Crystal & Space group & System & measured & Method & Remark & Result \\
\hline
gallium aluminum phosphide (GaAlP2) & P3m1, No. 156 & -2% uniaxial strain along [0001] & - & DFT (PBEsol) & - & atomic volume 20 Å³/atom \\
MgZn2O3 & I-4m2 & - & - & DFT (PBEsol) & - & harmonic average of the effective mass of holes over crystal directions 0.676 m_e \\
intermetallic NiCu2Al & F-43m, No. 216 & - & - & MACE-MPA-0 (machine-learned potential) & - & lowest zone-center optical phonon frequency (negative if imaginary) 154.9 1/cm \\
AlBN2 & R3m, No. 160 & - & - & DFT (PBEsol) & - & lowest zone-center optical phonon frequency (negative if imaginary) 300.7 1/cm; average κ_L at 300 K 31.98 W/m·K; lattice contribution to the thermal conductivity normal to the c axis at 300 K 27.84 W/m·K; κ_ph ∥ c at 300 K 40.26 W/m·K; isotopically pure lattice thermal conductivity κ_pure at 300 K, averaged over x, y and z 32.36 W/m·K \\
fcc Pt & - & -1.2% biaxial strain in the (001) plane & unstrained Pt (Fm-3m): electron–phonon coupling constant 0.6 (empirical, from tunnelling, Tc and specific heat); unstrained Pt (face-centered cubic, Fm-3m): resistivity 10.6 μΩ cm & DFT (PBEsol) & - & ρ_ab (phonon-limited, 300 K) 7.878 μΩ-cm; phonon-limited resistivity along the c axis at 300 K 7.673 μΩ-cm; electron-phonon coupling constant λ 0.535; conduction-electron mean free path at 300 K 6.070 nm \\
ScInN2 & P3m1 & - & - & DFT (PBE) & - & atomic volume 15 Å³/atom \\
yttrium scandium indium nitride (YScInN3) & P3m1, No. 156 & - & - & DFT (PBEsol) & - & static ε_r 46 \\
Al3As2Sb & I-4m2, No. 119 & - & - & PET-OMAD-S (machine-learned potential) & - & atomic volume 25 Å³/atom \\
intermetallic TaW2 & I4/mmm, No. 139 & - & - & DFT-LDA & - & second-order elastic constant C13 197.2 GPa; second-order elastic constant C33 479.2 GPa; second-order elastic constant C44 126.4 GPa; Hill-averaged Poisson ratio 0.302; polycrystalline longitudinal sound velocity 4.984 km/s; v_t (polycrystal) 2.652 km/s \\
rock-salt ScSe & Fm-3m, No. 225 & +1.5% uniaxial strain along [110], other dimensions held & - & DFT (PBEsol) & - & electronic DOS in a window of about ±0.2 eV centered on the Fermi energy 0.603 states/eV per atom; average electron speed at the Fermi level 6.537 10⁵ m/s; direction-averaged ω_p 6.003 eV; mean ρ_0 × λ over crystal directions 9.531 10⁻¹⁶ Ω m²; elastic strain energy 2.046 meV atom⁻¹; uniaxial stress (tension positive) 2.154 GPa \\
ZrVC & R3m & - & - & DFT-LDA & - & atomic volume 13 Å³/atom \\
A15 SiV3 & - & - & - & DFT-LDA & - & electronic DOS in a window of about ±0.2 eV centered on the Fermi energy 1.522 states/eV per atom \\
intermetallic RhAl & P63/mmc, No. 194 & - & RhAl (Pm-3m): formation enthalpy -212.7 kJ/mol (powder, direct synthesis calorimetry) & rev-vdW-DF2 & - & formation enthalpy -0.7 eV/atom \\
rock-salt LaSe & Fm-3m, No. 225 & - & volume 27.65 Å³/atom (diffraction) & DFT-LDA & - & atomic volume 27 Å³/atom \\
AlAsBN & R3m, No. 160 & - & - & SCAN & - & formation enthalpy -0.7 eV/atom \\
alpha-W & - & - & - & RPBE & - & electronic DOS in a window of about ±0.2 eV centered on the Fermi energy 0.441 states/eV per atom; average electron speed at the Fermi level 8.168 10⁵ m/s \\
rock-salt ClRb & - & - & volume 35.60 Å³/atom (diffraction) & DFT-LDA & - & atomic volume 33 Å³/atom \\
GeSi3 & Fmm2, No. 42 & +2% uniaxial strain along [100] & - & DFT (r2SCAN) & - & elastic strain energy 4.488 meV atom⁻¹; uniaxial stress (tension positive) 3.299 GPa \\
intermetallic VCr3 & Fm-3m, No. 225 & - & - & AM05 & doubtful & enthalpy of mixing ΔH_mix with respect to pure Im-3m vanadium and Im-3m chromium -62.50 meV atom⁻¹ \\
C2SiTi & R3m, No. 160 & +1% biaxial strain in the (0001) plane & - & DFT (PBEsol) & - & calculated band gap 1.2 eV \\
Al2PSb & P-4m2, No. 115 & +2% uniaxial strain along [100], other dimensions held & - & DFT (PBEsol) & - & ⟨d_NN⟩ 2.484 Å; smallest first-neighbour distance of antimony 2.622 Å; distance from Sb to its farthest first-shell neighbor 2.633 Å \\
rock-salt LaS & Fm-3m, No. 225 & - & - & PET-OMat-S (machine-learned potential) & without LO-TO splitting & highest optical phonon frequency at Γ 251 1/cm \\
TaNbN & P3m1 & - & - & RPBE & - & electronic DOS in a window of about ±0.2 eV centered on the Fermi energy 0.421 states/eV per atom; average electron speed at the Fermi level 5.961 10⁵ m/s \\
intermetallic Cu2Al3 & P-3m1, No. 164 & -1% biaxial strain in the (0001) plane & - & WC & - & calculated band gap 0.0 eV \\